La2RhPd (space group P4/mmm) was studied in r²SCAN, where its (ρλ)_c equals 16.62 10⁻¹⁶ Ω m².
Within PBEsol0, ZnAgCuSiSTe₃ (space group P1, triclinic) ((001) biaxial strain, ε∥ = +1.6%, ε⊥ = 0) is found to have a calculated electronic band gap of 1.6 eV.
Within GGA-PBEsol, Ga₅HfY₂ (space group I4mm, tetragonal) is found to have an incompressibility of 88 GPa.
In₂Ni₃Sb (space group P6/mmm, hexagonal) was studied in r²SCAN, where its heat of formation equals -0.2 eV atom⁻¹.
CuPt₃ (space group I4/mmm, tetragonal) was studied in HSE (remark: without LO-TO splitting), where its top zone-centre optical mode equals 204 cm-1.
Within r²SCAN, Zn₅S₂Se₂Te (space group R3m, rhombohedral) is found to have a lattice parameter a of 3.992 angstrom, a unit-cell edge length c of 49.00 angstrom, a volumetric mass density of 4.983 g/cc and a ⟨dNN⟩ of 2.403 angstrom.
Within N12, MoWO₆ (space group R3m, rhombohedral) is found to have a static k value of 18.
Within HSE, In₂AlMgSr₂ (space group Cm, monoclinic) is found to have a volume per atom of 29 Å3/atom.
Within r²SCAN, Fe₂Pt₅Ni (space group I4/mmm, tetragonal) (-3.6% (001) biaxial strain) is found to have an electronic DOS in a window of about ±0.2 eV centered on the Fermi energy of 0.686 states/eV per atom, a spin polarisation in the vicinity of the Fermi level of -41.29 %, a maximum atom-resolved spin moment of 3.482 μ_B, an E_strained − E_unstrained of 40.71 meV atom⁻¹ and a ⟨σ∥⟩ (tension positive) of -13.77 GPa.
WScO₄ (space group Cmmm, orthorhombic) was studied in PBEsol+U, where its electronic DOS in a window of about ±0.2 eV centered on the Fermi energy equals 0.350 states/eV per atom.
Bi₂CeLi₃ (space group P3̄m1, trigonal) (+0.75% (101̄0) biaxial strain) was studied in GGA-PBEsol, where its volume per atom equals 23 Å3/atom. As measured, unstrained Bi2CeLi3 (P-3m1) has a volume of 23.63 Å³/atom (200 K, diffraction).
Within r²SCAN, Al₂GaInSb₂As₂ (space group Cm, monoclinic) (+1.2% [010] uniaxial strain) is found to have a volume per atom of 27 Å3/atom.